Computed values

PBE+SOC gives TiSSe (P3m1) a theoretical bandgap of 0.00 eV.
r²SCAN gives Os2LiK2O6 (R-3) a theoretical bandgap of 0.00 eV.
PBEsol predicts that Ni5Pt4Fe3 (Amm2) has a theoretical bandgap of 0.00 eV.
r²SCAN gives B6P5N (Cm) (+4.5% shear strain between [100] and [010]) a theoretical bandgap of 1.15 eV.
HSE06 gives Ga2InAs3 (C2221) a theoretical bandgap of 0.97 eV.
HSE06 predicts that AlGaY2N4 (Imma) (Imma order with 46% unlike pairs) has a theoretical bandgap of 1.84 eV.
optB88-vdW predicts that SrO (P63/mmc) has a theoretical bandgap of 3.04 eV. As measured, SrO (phase not stated) has a band gap of 5.7 eV (indirect, approximate).
r²SCANh predicts that Si5Ge3 (P-43m) has a theoretical bandgap of 1.14 eV.
LDA predicts that NbZrPb2O6 (P4/mmm) (at 12 GPa) has a theoretical bandgap of 0.00 eV.
HSE06 gives tetragonal BaTiO3 (P4mm) a theoretical bandgap of 3.20 eV. Experiment gives it a band gap of 3.2 eV.
PBE gives Ta2Sn2Pb4O13 (Imm2) a theoretical bandgap of 1.50 eV.
rSCAN predicts that Li4CTe6O (P-62m) has a theoretical bandgap of 0.00 eV.